Computed values

compound; space group; case; method; remark; result; measured
B₄BiAsSb₂; Amm2, No. 38; (001) biaxial strain, ε = +1.6%; evGW0@r2SCAN; -; computed energy band gap 0.85 eV; -
MgZr₂Mo; P4/mmm, No. 123; -; r²SCAN; -; "electronic DOS in a window of about ±0.2 eV centered on the Fermi energy 0.895 states/eV per atom; avg. Fermi velocity vF 3.360 10⁵ m/s"; -
Nb₂Rh₂GaBi; I-42d, No. 122; -; vdW-DF2; -; formation energy from the elements -0.27 eV atom⁻¹; -
IrPb₂; C2/m, No. 12; -; r²SCAN; -; electronic DOS in a window of about ±0.2 eV centered on the Fermi energy 0.499 states/eV per atom; -
Y₆NbSe₁₂; R-3, No. 148; -; MVS; -; electronic DOS in a window of about ±0.4 eV centered on the Fermi energy 0.504 states/eV per atom; -
Ru₆Sn₅P; Immm, No. 71; -; PET-OMat-S (machine-learned potential); without LO-TO splitting; highest optical phonon frequency at Γ 212 1/cm; -
Mg₂Zr₂Mn; I4/mmm, No. 139; uniaxial ε_[110] = -3%, ε⊥ = 0; CHGNet 0.3.0 (machine-learned potential); -; "strain energy 5.061 meV per atom; stress along the uniaxial loading direction (positive for tension) -2.393 GPa"; -
bismuth dioxide; C2/c, No. 15; -; HSE06; -; computed energy band gap 2.51 eV; band gap = 2.0 eV (powder)